Computed values

| crystal | space group | case | observed | functional | result |
|---|---|---|---|---|---|
| Na2SrSn | Pmmn, #59 | - | - | r²SCAN | net magnetic moment μ 0.00 μB/atom |
| MgIn2Sn2Sb2 | R-3m | (01-12) surface | - | r²SCAN | surface formation energy 0.48 J/m² |
| Li3YMn2Zr2N6 | Pc | - | - | r²SCAN | incompressibility 145 GPa |
| Tl2PoTe3 | C2/m, #12 | - | - | r²SCAN | D_calc 7.65 g/cm^3; energy above the convex hull of competing phases -6 meV/atom; cohesion energy 2.40 eV per atom |
| FeBeSi | Fdd2, #43 | - | - | HSE | calculated Eg 1.53 eV |
| Cs15Bi(PO4)4Se4 | P1 | - | - | r²SCAN | net magnetic moment μ 0.00 μB/atom |
| PbO2 | P-3m1, #164 | (0001) facet | - | r2SCAN+rVV10 | IP 8.23 eV |
| CoGeNS2 | P21/c | - | - | r2SCAN+rVV10 | net magnetic moment μ 0.00 μB/atom |
| AlB2-type MnB2 | P6/mmm | - | ordered moment 2.6 μB (powder, for Mn, neutron diffraction), saturation moment per atom 0.0833 μB (AlB2 type, bulk magnetic measurements) | r²SCAN | site magnetic moment (max.) 2.90 Bohr magnetons; saturation magnetic polarisation Js 0.00 T; absolute value of the spin polarization at EF 0.00 %; energy of the lowest non-ferromagnetic order relative to the ferromagnetic state -212 meV per magnetic atom |
| LiYMo3O8 | P3m1, #156 | - | - | r2SCAN+rVV10 | volume per atom 11.4 Å³ per atom |
| In2MoO5 | C2/c, #15 | - | - | r2SCAN+U | site magnetic moment (max.) 1.12 Bohr magnetons; saturation magnetic polarisation Js 0.00 T; energy of the lowest non-ferromagnetic order relative to the ferromagnetic state -7 meV per magnetic atom |
| NiWSiO6 | I41/amd, #141 | - | - | r2SCAN+U | net magnetic moment μ 0.00 μB/atom |
| V2Mn3 | C2/m, #12 | - | - | r²SCAN | formation enthalpy -0.14 eV per atom |
| La4Co5Ru | C2 | - | - | r²SCAN | site magnetic moment (max.) 1.70 Bohr magnetons; saturation magnetic polarisation Js 0.00 T; absolute value of the spin polarization at EF 0.00 %; energy of the lowest non-ferromagnetic order relative to the ferromagnetic state -38 meV per magnetic atom |
| BaInAlSi | P-1, #2 | - | - | r²SCAN | formation enthalpy -0.43 eV per atom |
| VSi2B2O8 | P-3, #147 | - | - | r2SCAN+U | D_calc 3.35 g/cm^3; energy above the convex hull of competing phases 27 meV/atom |
| BiPaNpO6 | P3m1 | - | - | HSE | volume per atom 13.6 Å³ per atom |
| Heusler ScAu2Al | - | (211) facet | - | r²SCAN | surface formation energy 1.22 J/m² |
| Ag23Cd15Zn6S9 | P-4m2 | - | - | r2SCAN+rVV10 | incompressibility 85 GPa |
| Cs2MnH9 | P63/mmc, #194 | - | - | r²SCAN | average H2 desorption energy for complete release 0.44 eV per molecule; total releasable H2 content by weight 2.75 % |
| LiCuPO4 | Pnma, #62 | - | - | HSE | net magnetic moment μ 0.00 μB/atom |
| Nb2Mn3Zn | P63/mmc, #194 | - | - | r²SCAN | formation enthalpy -0.07 eV per atom |
| Sr3Y2Sb4 | R3, #146 | - | - | r²SCAN | calculated Eg 0.89 eV |
| Ti2AuIn | I4/mmm, #139 | - | - | GGA-PBEsol | formation enthalpy -0.33 eV per atom |
| FeRuSi | Cmcm, #63 | - | - | r²SCAN | volume per atom 12.4 Å³ per atom |
| Co5Ni2In11 | P1 | - | - | LDA | formation enthalpy -0.06 eV per atom |
| CaNiIn2O5 | Cmcm, #63 | - | - | r2SCAN+U | D_calc 6.30 g/cm^3; energy above the convex hull of competing phases 34 meV/atom |
| YSi5 | Pm, #6 | - | - | r²SCAN | volume per atom 20.5 Å³ per atom |
| YAl3N4 | P63mc, #186 | - | - | r²SCAN | net magnetic moment μ 0.00 μB/atom |
| SrNi5Si3 | Cmcm, #63 | double counting: fixed, bands: pbesol, kelvin: 600 | - | PBEsol+DMFT at 600 K with a fixed double counting, paramagnetic | gap in the paramagnetic DMFT spectral function 0.0 eV; DMFT mass enhancement 1.20; DMFT-calculated electronic heat capacity coefficient per f.u. 11.4 mJ/(mol K²); largest long-lived local moment of the paramagnet along a single axis from dynamical mean-field theory 0.04 Bohr magnetons; largest instantaneous local magnetic moment along one axis from DMFT 0.98 Bohr magnetons |
| Na4CaTeI4 | I4/mmm | - | - | r²SCAN | calculated Eg 2.85 eV |
| ordered Cd0.75Zn0.25Te | P-43m, #215 | - | - | r2SCAN+rVV10 | net magnetic moment μ 0.00 μB/atom |